formula, space group, case, experiment, theory, remark, result
NaBa3RuO6, R-3c, -, -, mBEEF, not the ground state, largest local spin magnetic moment μ_spin 2.027 μB
RbFeS2, Immm, -, "RbFeS2 (C2/c): ordered moment 1.8 μB (powder, for Fe, neutron diffraction)", MS0, -, largest local spin magnetic moment μ_spin 3.322 μB
PaCl4, -, "(001) film, about 8 Å thick", -, r²SCAN, -, largest local spin magnetic moment μ_spin 1.001 μB
K2NiO2, I4/mmm, "(110) surface, 8.3 Å film", -, HISS, -, largest local spin magnetic moment μ_spin 1.516 μB
V2Pt3S3Se7, Cm, -, -, HSE06+D3(BJ), -, largest local spin magnetic moment μ_spin 1.261 μB
TiNbMoCo, F-43m, -, -, PBEsol, doubtful, largest local spin magnetic moment μ_spin 0.000 μB; spin polarisation near the Fermi level 6.33 %
Fe2Ga2S5, P63/mmc, "sheet, 1 layer", -, r2SCAN+SOC, not the ground state, largest local spin magnetic moment μ_spin 3.544 μB; largest magnitude of the atomic orbital moment μL 0.087 μB
BeLa3CrS7, P63, -, -, r²SCAN, not the ground state, largest local spin magnetic moment μ_spin 2.867 μB
YSeO3F, P21/c, "H at the O position (H_O) (3-fold site), 1 in 12", -, r²SCAN, doubtful: the result may have an error that comes from the set-up or the analysis, largest local spin magnetic moment μ_spin 0.187 μB
Li3NpO4, Fmmm, -, -, HSE06, -, largest local spin magnetic moment μ_spin 1.704 μB
CrTi2Te4, -, "(110) film, about 7 Å thick (on the ordered crystal's own axes), with Se for the outermost Te", -, HSE06, doubtful, largest local spin magnetic moment μ_spin 3.706 μB
Fe3Co2Ni, P3m1, "(11-20) face, 4.9 Å film", -, HISS, not the ground state, largest local spin magnetic moment μ_spin 3.364 μB
Ta2WMoSe8, P3m1, "V substituting for Ta (site 2 of 2), 1 in 6", -, HSE06+D3(BJ), -, largest local spin magnetic moment μ_spin 1.914 μB
Ac2MnNiO6, C2/m, -, -, BEEF-vdW, -, largest local spin magnetic moment μ_spin 2.903 μB
beta-Al2TiO5, -, "W at the Ti position (W_Ti), 1 in 6", -, DD-r2SCANH, "doubtful: differences from other cells or methods may come from unequal k-meshes, smearings or other settings", largest local spin magnetic moment μ_spin 1.017 μB
La6IrO12, R-3, -, -, r2SCAN+D3(BJ), -, largest local spin magnetic moment μ_spin 1.396 μB
VP2O7, P1, -, -, LDA, -, largest local spin magnetic moment μ_spin 1.087 μB
Mn2AlO6, P-31m, "(10-10) surface, 4.1 Å film", -, HSE06, -, largest local spin magnetic moment μ_spin 2.982 μB
Mg2CrCo3S8, R-3m, -, -, PBEsol+SOC, not the ground state, largest local spin magnetic moment μ_spin 2.766 μB; largest magnitude of the atomic orbital moment μL 0.020 μB
AmOCl, P4/nmm, -, -, LDA+U, -, largest local spin magnetic moment μ_spin 5.328 μB
elpasolite Cs2NaUCl6, -, -, -, MGGAC, "doubtful: the run may have ended in a false, metastable or unconverged electronic or spin state", largest local spin magnetic moment μ_spin 2.866 μB
FeBi2SnO6, P21/c, "(010) surface, 6.0 Å film", -, PBEsol+U, -, largest local spin magnetic moment μ_spin 3.646 μB
Sr2CoReO6, P21/c, "(010) face, 8.3 Å film", -, r2SCAN+rVV10, not the ground state; doubtful, largest local spin magnetic moment μ_spin 2.538 μB
SrI2, Pbca, "Te at the I position (Te_I) (3-fold site), 1 in 16", -, r²SCAN, doubtful: two programs disagree under PBEsol, largest local spin magnetic moment μ_spin 0.692 μB
LuVO3, Pnma, "(100) face, 11.1 Å film", -, HSEsol, doubtful: the result may have an error that comes from the set-up or the analysis, largest local spin magnetic moment μ_spin 1.614 μB
SrV2P4O14, P-1, -, -, PBEsol, -, largest local spin magnetic moment μ_spin 1.621 μB
Ba3HfSn2O9, P-3m1, "In at the Sn position (In_Sn), 1 in 6", -, PBEsol, -, largest local spin magnetic moment μ_spin 0.058 μB
YZnPS, -, "neutral P-on-S antisite defect (P_S) in a sheet, 32-atom cell", -, HSE06, "doubtful: differences from other cells or methods may come from unequal k-meshes, smearings or other settings", largest local spin magnetic moment μ_spin 0.534 μB
Ba5Sb4, P21/c, "Pb substituting for Sb (7-fold site), 1 in 16", -, r2SCAN+rVV10, "doubtful: differences from other cells or methods may come from unequal k-meshes, smearings or other settings", largest local spin magnetic moment μ_spin 0.414 μB
Mn2Fe3, C2/m, "(100) surface, 11.5 Å film", -, PBEsol, doubtful, largest local spin magnetic moment μ_spin 2.654 μB
CuMoO4, Cmcm, "(110) face, 9.6 Å film", -, MGGAC, "doubtful: differences from other cells or methods may come from unequal k-meshes, smearings or other settings", largest local spin magnetic moment μ_spin 0.707 μB
KCeSiS4, P21/m, -, -, TASK, -, largest local spin magnetic moment μ_spin 0.957 μB